Calculated properties

Q: What does r2SCAN0 give for Cd5 Pb1 S1 Se5 (R3) (keeping the Cd$_5$HgSSe$_5$ lattice) (remark: doubtful: a control may not isolate what it is meant to, or may not be quite as described)?
A: The calculated smallest direct gap is 3.037 eV.

Q: What does PBEsol give for Co1 O12 Y6 (R$\bar{3}$)?
A: The G$_{Hill}$ is 54.06 GPa, the E$_{Hill}$ is 145.1 GPa, the c$_{11}$ is 229.7 GPa, the c$_{12}$ is 141.8 GPa, the c$_{13}$ is 97.89 GPa and the c$_{33}$ is 246.7 GPa.

Task: estimate the r2SCAN result for ordered Ga$_{0.2}$Al$_{0.8}$N (R3m).
Answer: conduction-band effective mass 0.38 m0

Q: What does HSE06+D3 give for Hf2 S6 Ti1 (P$\bar{3}$m1) ((0001) biaxial strain, ε = +2%)?
A: The a is 3.620 angstrom, the cell parameter along the c axis is 17.75 angstrom, the mass per unit volume is 4.923 g cm⁻³, the mean NN distance is 2.510 angstrom, the minimum first-shell coordination distance d$_{min}$ of Ti is 2.463 angstrom and the longest Ti–X distance (X = first-shell neighbor) is 2.463 angstrom.

Q: What does r2SCAN give for Lu1 O6 Sr2 W1 (C2/m) (+4.5% [100]/[010] shear strain)?
A: The mean NN distance is 2.103 angstrom, the minimum first-shell coordination distance d$_{min}$ of Lu is 2.171 angstrom and the longest Lu–X distance (X = first-shell neighbor) is 2.192 angstrom.

Q: What does PBEsol give for ordered Cs$_{0.25}$K$_{0.75}$H (I4/mmm) ((001) biaxial strain, ε = +2.4%)?
A: The atomic volume is 25.6 Å³/atom.

Q: What does PBEsol+D3(BJ) give for F (I4/m) (pressurized to 1 GPa)?
A: The atomic volume is 13.1 Å³/atom.

Task: estimate the HSE06 result for O8 P2 Pb1 Zr1 (P$\bar{3}$m1).
Answer: calculated E$_{gap}$ 5.75 eV

Q: What does PBEsol give for Cu1 Sn1 Sr1 (P4/nmm) (remark: without LO-TO splitting)?
A: The ω$_{max}$(Γ) is 170 cm⁻¹.

Task: estimate the rVV10 result for Hf2 S4 Se1 Te1 Zr1 (Cm).
Answer: formation energy -1.47 eV per atom

Q: What does r2SCAN give for ordered Mg$_{0.5}$Hg$_{0.25}$Zn$_{0.25}$Te$_{0.5}$Se$_{0.5}$ (Pmm2)?
A: The mean separation ⟨d⟩ between selenium and its 4 closest neighbors is 2.609 angstrom.

Task: estimate the r2SCAN+rVV10 result for VFeF6 (R-3).
Answer: largest single-site spin moment (m$_{max}$) 4.096 μ_B

Task: estimate the PBEsol result for Ca2 O4 Ti1 (Pbam).
Answer: frequency of the lowest Γ-point optical mode (negative values denote imaginary frequencies) -218.3 cm⁻¹, mean clamped-ion dielectric constant 4.737 and n$_∞$ (orientational average) 2.176

Task: estimate the r2SCAN result for Al1 Bi3 In2 (Cm) (keeping the In$_2$AlSb$_3$ lattice).
Answer: density of electronic states g(E) within roughly 0.2 eV on either side of the Fermi level 0.385 states/eV per atom

Q: What does PET-OMat-S+D3(BJ) (machine-learned potential) give for Br2 Cl4 Rb2 Se1 (I4/mmm)?
A: The G$_{Hill}$ is 8.04 GPa, the E$_{Hill}$ is 20.27 GPa, the c$_{11}$ is 25.18 GPa, the c$_{12}$ is 6.63 GPa, the c$_{13}$ is 10.74 GPa and the c$_{33}$ is 20.54 GPa.

Task: estimate the r2SCAN result for Fe1 Mn2 Sn1 (F$\bar{4}$3m).
Answer: magnetic moment 2.32 μ_B/atom
Measurements on Fe1 Mn2 Sn1 (alloy, P63/mmc) find a saturation moment per atom of 1.045 μB (5 K, neutron powder diffraction).